Compound & Symmetry & Case & lab value & Functional & Remark & Result \\
\hline
Li4GeO5 & P-1, No. 2 & - & - & a learned potential, on a structure that the potential relaxed and DFT didn't & - & V_MLIP (MLIP-relaxed geometry, not DFT-relaxed) 10.10 A^3/atom; formation energy from a machine-learning potential on its own relaxed structure without DFT relaxation -1.956 eV per atom; machine-learned force field energy above the hull of competing phases (MLFF-optimised geometry, not optimised by DFT) 105 meV/atom \\
Cs2CdI2Br2 & Ama2, No. 40 & - & - & r²SCAN with spin-orbit coupling & - & r2SCAN overall share of conduction-band-edge spins along a single axis 51 %; valence-band-edge valley splitting calculated with r²SCAN 0.000 meV \\
chalcostibite CuSbS2 & - & - & volume 20.70 Å³/atom (diffraction) & r²SCAN+rVV10 & - & volume per atom 20.5 A^3/atom \\
ZrCu2Si2 & I4/mmm, No. 139 & - & - & r²SCAN+rVV10 & - & magnetic moment 0.00 μB/atom \\
MnCoRhGe & F-43m, No. 216 & transition: Curie & - & PBE force theorem, Monte Carlo & - & TC (magnetic force theorem) 932 K \\
cubic spinel CoFe2O4 & - & pH: 7 & - & a Pourbaix diagram (r²SCAN+U, with tabulated energies of ions and oxides) & - & thermodynamic driving force for aqueous decomposition at pH 7 and a potential of 1.23 V 0.06 eV per atom; dissolved plus gaseous atom fraction on an O- and H-free basis (pH = 7, E = 1.23 V) 0.0 %; volume of O-bearing solid corrosion products normalized to the volume of material consumed (pH 7, 1.23 V) 1.1 \\
EuIrZn2 & Cmcm & - & - & DFT (r2SCAN) & - & E_form -0.42 eV per atom \\
Hg3AsS4Cl & P63mc, No. 186 & - & - & r²SCAN+rVV10 & - & E_form -0.34 eV per atom \\
BaCdPb & P63mc & - & - & DFT (r2SCAN) & - & E_form -0.61 eV per atom \\
MnFe2Sb2O10 & C2, No. 5 & - & - & r²SCAN+U & the magnetic order is undecided & max. atomic moment 4.01 Bohr magnetons; saturation magnetization 0.00 T; magnetic energy difference ΔE = E_other − EFM (lowest-energy other order) -58.7 meV per magnetic atom \\
InMo4S8 & F-43m & - & - & DFT (r2SCAN) & - & density 5.11 g/cc; signed distance to the hull of all other phases (positive above) 13 meV/atom; cohesive energy 4.62 eV per atom \\
MnO(OH)2 & Cm, No. 8 & - & - & r²SCAN+rVV10 & - & E_form -1.54 eV per atom \\
Na2PtO2 & Immm, No. 71 & - & - & hybrid DFT (HSE06) & - & theoretical band gap Eg 3.05 eV \\
Ag2HgO2 & P41212, No. 92 & - & - & r²SCAN+rVV10 & - & modulus of elasticity in shear 16 GPa; Young's modulus E 43 GPa \\
Na8La2O4(O2)3 & R3m, No. 160 & - & - & DFT (r2SCAN) & - & E_form -1.83 eV per atom \\
Cu2BrCl & P-4m2, No. 115 & - & - & hybrid DFT (HSE06) & - & theoretical smallest direct gap 2.32 eV \\
OsSbTe & P21/c, No. 14 & - & - & DFT (r2SCAN) & - & modulus of elasticity in shear 87 GPa; Young's modulus E 212 GPa \\
Ca2MgNi2 & P4/mbm, No. 127 & - & - & DFT (r2SCAN) & - & volume per atom 21.2 A^3/atom \\
CsHg4Cl5 & Cm, No. 8 & - & - & r²SCAN+rVV10 & without LO-TO splitting & highest optical phonon frequency at Γ 267 cm-1 \\
NaAlS2 & I-42d, No. 122 & - & - & HSEsol & - & E_form -1.35 eV per atom \\
FeAuF6 & P-1 & - & - & r²SCAN+U & - & magnetic moment 0.00 μB/atom \\
YPdSn & P-62m, No. 189 & - & - & DFT (PBE) & - & volume per atom 22.1 A^3/atom \\
hexagonal Y2O3 & P-3m1, No. 164 & - & Y2O3 (Ia-3): band gap 5.5 eV & hybrid DFT (HSE06) & - & theoretical band gap Eg 5.77 eV \\
SrCa2Ga6 & P6/mmm & - & - & DFT (r2SCAN) & - & magnetic moment 0.00 μB/atom \\